| crystal | symmetry | system | lab value | theory | remark | result |
|---|---|---|---|---|---|---|
| tetragonal CoCu2Sr2O2S2 | I4/mmm | - | a = 3.991, c = 17.716 Å (298 K, time-of-flight neutron powder diffraction) | GGA-PBEsol | - | lattice constant a 3.791 Å; lattice constant c 18.65 Å; density 5.666 g/cm³; mean distance to the nearest neighbour 2.258 Å; shortest distance between two atoms 1.896 Å |
| tetragonal CuAsO4 | I-4 | Au-for-Cu substitution (AuCu), 1 in 4 | - | r²SCAN | - | lattice constant a 5.738 Å; lattice constant c 4.723 Å; mean distance from the doped site to its 4 nearest neighbours 1.984 Å; change in volume per atom 1.676 % |
| cubic InZnLaMg | F-43m | Hg-for-In substitution (HgIn), 25% Hg | - | r²SCAN | - | lattice constant a 7.294 Å; mean distance from the doped site to its 8 nearest neighbours 3.136 Å; change in volume per atom -1.163 % |
| orthorhombic Zn2SnO4 (zinc orthostannate) | Cmmm | - | Zn2SnO4 (spinel, Fd-3m): density = 6.393 g/cm³ (X-ray density) | HSE | - | lattice constant a 5.726 Å; lattice constant b 8.942 Å; lattice constant c 3.226 Å; density 6.302 g/cm³; mean distance to the nearest neighbour 1.965 Å; shortest distance between two atoms 1.910 Å |
| tetragonal Al3Cu2Ni | P4/mmm | - | - | r²SCAN | - | lattice constant a 2.903 Å; lattice constant c 8.883 Å; density 5.916 g/cm³; mean distance to the nearest neighbour 2.513 Å; shortest distance between two atoms 2.478 Å |
| monoclinic ordered Al0.8Ga0.2P0.6As0.4 | Cm | - | - | HSE | - | lattice constant a 20.42 Å; lattice constant b 3.931 Å; lattice constant c 5.550 Å; density 3.256 g/cm³; mean distance to the nearest neighbour 2.387 Å; β of the conventional cell 105.8 ° |
| orthorhombic ordered Mg0.375Zn0.625O | Fmm2 | Au-for-Mg substitution (AuMg) (site 2 of 2), 1 in 6 | - | r²SCAN+D3(BJ) | - | lattice constant a 6.964 Å; lattice constant b 8.613 Å; lattice constant c 12.09 Å; mean distance from the doped site to its 5 nearest neighbours 2.227 Å; change in volume per atom 2.458 % |
| orthorhombic Al2Pd5Y | Fmmm | - | - | r²SCAN | doubtful: a label or description may not fit the structure that was computed | lattice constant a 5.809 Å; lattice constant b 5.812 Å |
| orthorhombic CaSc2O4 (calcium scandate) | Cmcm | - | CaSc2O4 (Pnma): density = 3.89 g/cm³ | HSE | - | lattice constant a 3.110 Å; lattice constant b 10.27 Å; lattice constant c 10.36 Å; density 3.893 g/cm³; mean distance to the nearest neighbour 2.110 Å; mean distance from Sc to its 6 nearest neighbours 2.131 Å |
| hexagonal SnAgLa3Se7 | P6_3 | As-for-Se substitution (AsSe) (site 2 of 3), 1 in 14 | - | GGA-PBEsol | - | lattice constant a 10.80 Å; lattice constant c 6.111 Å; mean distance from the doped site to its nearest neighbour 2.631 Å; change in volume per atom -1.101 % |
| tetragonal InPd6Hf | P4/mmm | - | - | r²SCAN | - | lattice constant a 3.992 Å; lattice constant c 7.978 Å; density 12.17 g/cm³; mean distance to the nearest neighbour 2.802 Å; mean distance from Hf to its 12 nearest neighbours 2.805 Å |
| triclinic Al4In2PSb5 | P1 | - | - | GGA-PBEsol | - | lattice constant a 4.367 Å; lattice constant b 7.559 Å; lattice constant c 11.51 Å |
| trigonal ordered In0.125Ga0.875Te0.5S0.5 | P3m1 | As-for-Te substitution (AsTe) (site 2 of 4), 1 in 12 | - | r²SCAN+D3(BJ) | - | lattice constant a 3.858 Å; lattice constant c 32.40 Å; mean distance from the doped site to its 3 nearest neighbours 2.388 Å; change in volume per atom -1.371 % |
| chalcopyrite CuGaTe2 | I-42d | V substituting for Ga, 1 in 10 | - | r²SCAN | - | lattice constant a 6.030 Å; lattice constant c 12.04 Å; mean distance from the doped site to its 4 nearest neighbours 2.651 Å; change in volume per atom 0.093 % |
| tetragonal Pd2Zr | I4/mmm | - | a = 3.41 Å (MoSi2 type) | r²SCAN | - | lattice constant a 3.445 Å; lattice constant c 8.683 Å |
| KRuO4 | I41/a | Sr substituting for K, 1 in 4 | - | r²SCAN | - | lattice constant a 5.537 Å; lattice constant c 12.49 Å; mean distance from the doped site to its 8 nearest neighbours 2.634 Å; change in volume per atom -4.735 % |
| BaO8Cl2 | Fddd | F substituting for O (2-fold site), 1 in 32 | - | r²SCAN | - | lattice constant a 7.313 Å; lattice constant b 11.81 Å; lattice constant c 14.43 Å; mean distance from the doped site to its nearest neighbour 2.130 Å; change in volume per atom 1.596 % |
| cubic BiZnCu | F-43m | Te-for-Bi substitution (TeBi), 6.25% Te | - | r²SCAN | - | lattice constant a 6.227 Å; mean distance from the doped site to its 4 nearest neighbours 2.609 Å; change in volume per atom 0.043 % |
| monoclinic Al2Ga4P3Sb3 | Cm | In-for-Al substitution (InAl) (next to 2 P and 2 Sb), 1 in 6 | - | r²SCAN | - | lattice constant a 13.59 Å; lattice constant b 4.118 Å; lattice constant c 11.69 Å; mean distance from the doped site to its 4 nearest neighbours 2.684 Å; change in volume per atom 1.117 % |
| triclinic Zn3PtCa3 | P-1 | Hg-for-Zn substitution (HgZn) (9-fold site), 1 in 12 | - | r²SCAN | - | lattice constant a 4.224 Å; lattice constant b 5.794 Å; lattice constant c 14.74 Å; mean distance from the doped site to its 2 nearest neighbours 2.774 Å; change in volume per atom 0.854 % |
| rock-salt magnesium selenide | - | Si-for-Mg substitution (SiMg), 1 in 27 | - | HSE | - | lattice constant a 5.458 Å; mean distance from the doped site to its 6 nearest neighbours 2.729 Å; change in volume per atom 0.112 % |
| cubic Ti2C (dititanium carbide) | Fd-3m | P-for-C substitution (PC), 12.5% P | - | r²SCAN | - | lattice constant a 8.732 Å; mean distance from the doped site to its 6 nearest neighbours 2.322 Å; change in volume per atom 3.897 % |
| triclinic NbSe2Cl2 | P-1 | W-for-Nb substitution (WNb), 1 in 6 | - | r²SCAN+D3(BJ) | - | lattice constant a 6.261 Å; lattice constant b 6.535 Å; lattice constant c 7.219 Å; mean distance from the doped site to its 9 nearest neighbours 2.599 Å; change in volume per atom -1.352 % |
| AgGaTe2 | I-42d | Be substituting for Ag, 1 in 8 | - | r²SCAN | doubtful: the k-mesh, or the interpolation on it, may be too coarse | lattice constant a 6.354 Å; lattice constant c 12.03 Å |